## RbKLiP (P63mc)
rVV10 results
remark: doubtful: it relaxed to a cell whose proportions differ from the given one's by over 8%
volume: 30.3 Å³ per atom

## Ti2GaSb3 (P-4m2)
OFR2 results
volume: 19.9 Å³ per atom

## ordered MgInBr2.5Cl0.5 (I4/mmm)
DFT (PBEsol) results
volume: 27.7 Å³ per atom

## Bi2Ca2Sr2S (I4/mmm)
rev-vdW-DF2 results
volume: 34.0 Å³ per atom

## RhCoTa (C2/m), -1.5% biaxial strain parallel to (001)
DFT (PBEsol) results
volume: 13.4 Å³ per atom

## ordered HgSn0.5Si0.5As2 (I-4), +1% biaxial strain parallel to (001)
PET-MAD-S 1.6 (machine-learned potential) results
volume: 26.5 Å³ per atom

## La2CaNi2 (Cmmm)
MACE-MPA-0 (machine-learned potential) results
volume: 26.6 Å³ per atom

## PbSrP (P4/nmm), pressure: 3 GPa
HSE06 hybrid DFT results
volume: 28.2 Å³ per atom

## rock-salt sodium hydride
DFT-LDA results
volume: 12.9 Å³ per atom
measured: volume 14.53 Å³/atom (diffraction)

## ZrHf2C2N (I4mm)
PET-OMAD-S (machine-learned potential) results
volume: 12.1 Å³ per atom

## AISe (P3m1)
DFT (PBEsol) results
volume: 27.6 Å³ per atom
measured: AgInSe2 (I-42d): volume 27.00 Å³/atom (diffraction)

## LaAgMo2O8 (I-4)
DFT (PBEsol) results
volume: 13.6 Å³ per atom

## YZrIr2Al (I-4m2), +1.2% uniaxial strain along [001]
PET-OMat-S (machine-learned potential) results
volume: 20.1 Å³ per atom

## PbN3Cl (P2_1/m), under uniaxial strain of +0.8% in the [001] direction
r2SCAN meta-GGA results
volume: 17.2 Å³ per atom

## ZnNa2SiS2Se2 (Fmm2)
r2SCAN meta-GGA results
volume: 24.2 Å³ per atom

## Zn2CdTeSe2 (Cm)
Stillinger-Weber (force field) results
volume: 26.2 Å³ per atom

## yttrium disilicide (I4/mmm)
r2SCAN meta-GGA results
volume: 22.0 Å³ per atom
measured: YSi2 (P6/mmm): volume 17.71 Å³/atom (diffraction)

## AlCuPt2 (Pmmm)
DFT-LDA results
volume: 13.3 Å³ per atom

## PdAu2Sn4 (R-3m), +3% uniaxial strain along [0001]
DFT (PBEsol) results
volume: 22.8 Å³ per atom

## Rb4Li2BiSb (Amm2)
HSE06 hybrid DFT results
volume: 40.6 Å³ per atom

## BeLiP (R-3m)
r2SCAN+D3(BJ) results
volume: 13.1 Å³ per atom
measured: BeLiP (P4/nmm): volume 13.15 Å³/atom (diffraction)

## 4H-Ag (P63/mmc), -2.4% uniaxial strain along [11-20]
EAM (force field) results
volume: 17.0 Å³ per atom
measured: unstrained Ag (P63/mmc): volume 18.04 Å³/atom (diffraction)

## SnGe8Pb3 (Pmm2)
DFT-LDA results
volume: 26.4 Å³ per atom

## Pd3Pt3Ag2 (P2/m)
HSEsol results
volume: 15.0 Å³ per atom

## Ag3Ni2Rh (P4/mmm)
DFT-LDA results
volume: 13.6 Å³ per atom

## ZnAgLiBr4 (I-4)
r2SCAN meta-GGA results
volume: 28.5 Å³ per atom

## PtNiLa2Si2 (Pc)
r2SCAN+rVV10 results
volume: 21.1 Å³ per atom

## Rb2PdF6 (P-3m1)
HSE06 hybrid DFT results
volume: 16.9 Å³ per atom
measured: Rb2PdF6 (Fm-3m): volume 17.48 Å³/atom (diffraction)

## YSm3O4Br4 (I4mm)
SevenNet-0 (machine-learned potential) results
remark: doubtful: it relaxed to a cell whose proportions differ from the given one's by over 8%
volume: 24.0 Å³ per atom

## Bi2SrO6 (P-31m), pressure: 12 GPa
MACE-MPA-0 (machine-learned potential) results
volume: 14.6 Å³ per atom
measured: Bi2SrO6 (P-31m) at ambient pressure: volume 15.77 Å³/atom (diffraction)

## ordered AlP0.2Sb0.8 (R3m), pressure: 4.5 GPa
r2SCAN meta-GGA results
volume: 25.9 Å³ per atom

## ordered BaSn0.5Ge0.5O3 (P2_1)
HSE06 hybrid DFT results
volume: 17.8 Å³ per atom